First-principles data

Crystal	Space group	System	Theory	Remark	Result	measured
Cs2TeCl4Br2	I4/mmm, No. 139	(100) surface plane, 3.8 Å film	r2SCAN+D4	-	electron affinity 3.55 eV	-
EuAuAs	P63/mmc, No. 194	-	HSE06	-	magnetic moment per atom 2.33 Bohr magnetons per atom	saturation moment per atom = 2.273 μB (in a saturating field, in the basal plane, 2 K, vibrating sample magnetometry)
VFeIrRh	I-4m2, No. 119	neutral Ir vacancy, 32-atom cell	PBEsol+DMFT	-	highest long-lived on-site d-electron moment in the paramagnetic (PM) phase 1.790 μB; maximum instantaneous local moment of a d shell 2.376 μB	-
V4ZnGeC2	P-6m2, No. 187	(11-20) surface plane, 5.9 Å film	r2SCAN	-	WF 3.95 eV	-
Bi2InFeO6	R3, No. 146	neutral Bi vacancy (site 1 of 2), 30-atom cell	r2SCAN	-	average outward displacement of the defect's nearest neighbors 0.237 Å; largest atomic shift in the host crystal 0.297 Å	-
Ba3Sc2Sb4	C2/m, No. 12	neutral Sb vacancy (3-fold site), 36-atom cell	PBEsol	doubtful: the moment doesn't fit the electron count, so bands are partly filled on this k-mesh	M_tot per cell 1.427 μB; maximum site-projected spin moment 0.153 μB	-
β-W-type Nb3In	-	Au at the In position, 25% Au	r2SCAN	-	density of states within about 0.4 eV of the Fermi energy 1.188 states/eV per atom	-
Mg2HfGa5	I4/mmm, No. 139	(100) surface plane, 10.0 Å film	r2SCAN	-	surface energy 0.97 J/m^2	-
ordered WSe0.5Te1.5	P2/m, No. 10	isolated sheet, 1 layer	HSE06	doubtful: it includes the strain energy of another functional's geometry	E_form -0.24 eV/atom	-
RbSbO2	C2/c, No. 15	(001) surface plane, 9.3 Å film	HSE06	-	surface energy 0.26 J/m^2	-
NiCu4Al2	Cm, No. 8	(010) surface plane, 3.6 Å film	LDA	doubtful: it includes the strain energy of another functional's geometry	surface energy 1.97 J/m^2	-
ordered Cd0.625Zn0.375Se	Cm, No. 8	neutral Zn vacancy (site 2 of 3), 32-atom cell	LDA	-	computed largest energy gap near the Fermi level 0.558 eV; computed occupied-unoccupied gap 0.000 eV	-
Mg4PtPdGe2	P-6m2, No. 187	(11-20) surface plane, 4.4 Å film	MS-B86bl	-	WF 3.74 eV	-
Ba2SrS3	P-3m1, No. 164	-	r2SCAN	-	average volume per atom 31.2 Å3/atom	-
TmH3 (thulium trihydride)	P63/mmc, No. 194	-	PBEsol+U	-	density of states within about 0.4 eV of the Fermi energy 0.204 states/eV per atom; spin polarisation of the electronic states near the Fermi level -81.22 %; maximum site-projected spin moment 1.965 μB	-
diamond cubic silicon	Fd-3m, No. 227	substitutional Br dopant, 1 in 54	r2SCAN	doubtful	substitution energy 2.83 eV	-